Calculated properties

[DFT (r2SCAN)] MnVO4 in Cmmm, no. 65: theoretical bandgap = 0.00 eV
[DFT (r2SCAN)] Ti3CrMo2N6 in P-6: theoretical bandgap = 0.00 eV
[DFT (PBE)] GaInN2 in R-3m, (10-10) surface, 5.4 Å film: theoretical bandgap = 0.00 eV; vs expt.: In0.5Ga0.5N (alloy, wurtzite, P63mc): band gap = 1.75 eV (film, 295 K, optical absorption)
[PBE0] Sr2ZrTiO6 in Fm-3m, no. 225: theoretical bandgap = 4.72 eV
[DFT (PBEsol)] fluorite magnesium difluoride in Fm-3m, no. 225: theoretical bandgap = 6.24 eV; vs expt.: MgF2 (P42/mnm): band gap = 12.4 eV (reflectance)
[PBE0@PBE] cubic aluminum monophosphide: theoretical bandgap = 2.94 eV; vs expt.: band gap = 2.45 eV (300 K, indirect absorption edge)
[DFT (PBEsol)] BaHgPb in C2/m, (001) surface, 6.1 Å film: theoretical bandgap = 0.00 eV
[HSE06@PBE] Pb2SSe in P3m1: theoretical bandgap = 1.53 eV; vs expt.: PbS0.5Se0.5 (alloy, Fm-3m): band gap = 0.33 eV (300 K)